Compound	Space group	Case	Functional	Remark	Result	experiment
Hg4MgNaPd3	P6/mmm	-	DFT-r2SCAN	-	density 9.93 g/cm³; energy above competing phases 98 meV/atom; cohesive energy 2.16 eV/atom; states at Fermi level 0.37 per eV per atom	-
Sm6TaO12	R-3	-	DFT-r2SCAN	without LO-TO splitting	highest zone-center phonon frequency 743 cm⁻¹	-
Pd3S	Cmcm	-	DFT (LDA)	-	density 9.89 g/cm³; energy above competing phases 11 meV/atom; states at Fermi level 0.27 per eV per atom	Pd3S (Ama2): density = 9.57 g/cm³ (single crystal, calculated from measured cell, X-ray)
InNbO3	R-3	-	r2SCANh	-	static dielectric constant 22.5	-
AgAlP2S6	P2/c	-	HSE06+D3	-	volume 19.5 Å³ per atom	-
ZnBeSi2N4	Pc	-	MPB, on r2SCAN with the gap of HSE06	-	shortest wavelength at which a waveguide's dispersion is anomalous 499 nm	-
ZrI2	P63/mmc	temperature: 600, bands: hse06, carriers: holes, doping: 19	phonons at Γ and the response to a field (r2SCAN+rVV10)	-	static permittivity, as AMSET was given it 11.5; polar phonon's effective energy 28 meV	-
ZnNi3O7	R-3	-	DFT-r2SCAN	-	density 5.32 g/cm³; energy above competing phases 27 meV/atom; cohesive energy 4.24 eV/atom	-
Dy6S8Tm	Fm-3m	-	DFT-r2SCAN	-	formation energy -2.35 eV per atom	-
KSrHfWO6	F-43m	-	r2SCAN+rVV10	-	net magnetic moment 0.00 μB per atom	-
CdLi2Te2	P3m1	-	DFT-HSE06	-	calculated least direct gap 1.95 eV	-
MAB phase AlB2Mo2	-	-	r2SCAN+rVV10	-	volume 11.0 Å³ per atom	-
P2SnZn	P-4m2	-	r2SCAN+rVV10	-	calculated band gap 0.86 eV	P2SnZn (I-42d): band gap = 1.67 eV (295 K, band-to-band photoluminescence)
Mn3Ta6O11	P-3m1	-	r2SCAN+U	-	volume 12.2 Å³ per atom	-
O3Pb2	R-3c	-	DFT-r2SCAN	-	volume 16.2 Å³ per atom	O3Pb2 (P21/c): volume = 15.28 Å³/atom (diffraction)
Ca3O8V2	C2/c	-	r2SCAN, at 300 K with vibrations	-	volume at 300 K with vibrations by r2SCAN 12.83 Å³ per atom	-